Q: What does HSE06 give for Ca1 Ge1 O3 (space group R-3)?
A: The theoretical smallest direct gap is 6.20 eV and the ρ_calc is 4.62 g/cm3.
Experimentally, Ca1 Ge1 O3 (perovskite, Pnma) has a density of 5.17 g/cm³.

Task: estimate the HSE06 result for Cs2ZnBr4 (space group Pnma).
Answer: theoretical smallest direct gap 5.16 eV

Q: What does r2SCAN+rVV10 give for TlAgI2 (space group I4/mcm)?
A: The theoretical smallest direct gap is 1.76 eV.

Task: estimate the r2SCAN result for 2H epsilon-GaSe.
Answer: theoretical smallest direct gap 1.59 eV
In experiments on it, the smallest direct gap is 2.02 eV (2H epsilon layered hexagonal, 300 K, optical absorption).

Task: estimate the HSE06 result for As1 Cd1 H1 Sr1 (space group P4/nmm).
Answer: theoretical smallest direct gap 1.76 eV

Q: What does HSE06 give for Al1 Sb1 Te1 Zn1 (space group Pmn21)?
A: The theoretical smallest direct gap is 2.22 eV.

Q: What does HSE06 give for Cl1 La1 N2 Sr2 (space group P-3m1)?
A: The theoretical smallest direct gap is 2.02 eV.

Q: What does HSE06 give for scheelite-type ErNbO4 (remark: 4f levels left out)?
A: The theoretical smallest direct gap is 5.70 eV.

Task: estimate the r2SCAN result for K2 Nb4 O11 (space group Cm).
Answer: theoretical smallest direct gap 2.42 eV

Task: estimate the HSE06 result for Al1 Ga2 N3 (space group Cmc21).
Answer: theoretical smallest direct gap 4.02 eV, ρ_calc 5.23 g/cm3 and formation energy ΔEcp relative to the most competing phases 1 meV per atom
As measured, Al1 Ga2 N3 (alloy, P63mc) has a band gap of 4.09 eV (film, photoluminescence peak).

Q: What does HSE06 give for Lu1 Na1 O2 (space group R-3m)?
A: The theoretical smallest direct gap is 5.69 eV.

Q: What does HSE06 give for B3 Ba2 Br1 S6 (space group P-1)?
A: The theoretical smallest direct gap is 3.78 eV, the ρ_calc is 3.03 g/cm3 and the formation energy ΔEcp relative to the most competing phases is 30 meV per atom.

Task: estimate the HSE06 result for Ir2 Se4 Zn1 (space group Fd-3m).
Answer: theoretical smallest direct gap 1.70 eV

Q: What does HSE06 give for K2 O6 Pa1 Sb1 (space group Fm-3m)?
A: The theoretical smallest direct gap is 5.22 eV.

Task: estimate the HSE06 result for I2 O2 W1 (space group C2/c).
Answer: theoretical smallest direct gap 0.55 eV

Q: What does r2SCAN+rVV10 give for Ba1 Mg1 Te2 (space group R-3m)?
A: The theoretical smallest direct gap is 2.39 eV.